{"formula": "Sc3Y2AlN6", "sg": "P3m1", "xc": "PET-MAD-S 1.6 (machine-learned potential)", "cell volume per atom [Å^3/atom]": 14.3}
{"formula": "rutile WO2", "sg": "P42/mnm", "xc": "AM05", "cell volume per atom [Å^3/atom]": 10.9, "experimental value": "WO2 (P21/c): volume = 11.09 Å³/atom (diffraction)"}
{"formula": "PtTiZr2Si4", "sg": "Pm", "case": "-1% equibiaxial strain in (001)", "xc": "DFT (PBE)", "cell volume per atom [Å^3/atom]": 16.8}
{"formula": "ordered Sn0.25Si0.75", "sg": "P-4m2", "xc": "SevenNet-l3i5 (machine-learned potential)", "cell volume per atom [Å^3/atom]": 24.0}
{"formula": "TiGeC2", "sg": "P63mc", "case": "+1.6% biaxial strain in the (0001) plane", "xc": "DFT (PBEsol)", "cell volume per atom [Å^3/atom]": 12.8}
{"formula": "V2HgS4", "sg": "Fd-3m", "xc": "DFT (PBEsol)", "cell volume per atom [Å^3/atom]": 19.1}
{"formula": "filled skutterudite Os4LaSb12", "case": "external pressure of 6 GPa", "xc": "PET-OMAD-S (machine-learned potential)", "cell volume per atom [Å^3/atom]": 22.4}
{"formula": "Al3Ga2YN6", "sg": "Cm", "xc": "DFT (PBEsol)", "cell volume per atom [Å^3/atom]": 11.9}
{"formula": "In3GaSe4", "sg": "I-42m", "case": "+1% biaxial strain in the (001) plane", "xc": "DFT-LDA", "cell volume per atom [Å^3/atom]": 24.9}
{"formula": "Ge3Si", "sg": "P-6m2", "case": "+3% uniaxial strain along [0001]", "xc": "DFT-LDA", "cell volume per atom [Å^3/atom]": 22.2}
{"formula": "ScAl3N4", "sg": "Pmm2", "xc": "r2SCAN meta-GGA", "cell volume per atom [Å^3/atom]": 11.4}
{"formula": "Ba4SrZr5O15", "sg": "Cmmm", "case": "+2.25% biaxial strain in the (001) plane", "xc": "DFT (PBE)", "cell volume per atom [Å^3/atom]": 15.5}
{"formula": "MoW2Ge3Si3", "sg": "Cm", "xc": "DFT (PBE)", "cell volume per atom [Å^3/atom]": 14.6}
{"formula": "GaAl2N3", "sg": "Cm", "xc": "PET-OMat-S (machine-learned potential)", "cell volume per atom [Å^3/atom]": 11.0}
{"formula": "Ge6SSe3Te2", "sg": "C2/m", "case": "at 4.5 GPa", "xc": "PET-OMat-S (machine-learned potential)", "cell volume per atom [Å^3/atom]": 22.1}
{"formula": "OsCs2Br6", "sg": "Fm-3m", "xc": "DFT-LDA", "cell volume per atom [Å^3/atom]": 30.0}
{"formula": "CSi15", "sg": "Amm2", "xc": "GFN1-xTB (tight binding)", "cell volume per atom [Å^3/atom]": 20.4}
{"formula": "SnFe4Ti2C", "sg": "R-3m", "xc": "PET-OMat-S (machine-learned potential)", "cell volume per atom [Å^3/atom]": 12.2}
{"formula": "B1 ZrN", "xc": "optB88-vdW", "cell volume per atom [Å^3/atom]": 12.1, "experimental value": "volume = 11.99 Å³/atom (diffraction)"}
{"formula": "Zn3Mn2VTi2", "sg": "Amm2", "case": "+3% equibiaxial strain in (001)", "xc": "DFT (PBEsol)", "remark": "doubtful", "cell volume per atom [Å^3/atom]": 13.8}
{"formula": "TaVMoO8", "sg": "Cm", "xc": "PET-OMat-S (machine-learned potential)", "cell volume per atom [Å^3/atom]": 13.8}
{"formula": "Ta7Ti", "sg": "P2/m", "xc": "EAM (force field)", "cell volume per atom [Å^3/atom]": 18.0}
{"formula": "ZrBaTe3", "sg": "Pnma", "xc": "PET-OMAD-S (machine-learned potential)", "cell volume per atom [Å^3/atom]": 32.2}
{"formula": "TiZrPb2O6", "sg": "Amm2", "case": "+1.5% equibiaxial strain in (001)", "xc": "MACE-MPA-0 (machine-learned potential)", "cell volume per atom [Å^3/atom]": 14.6}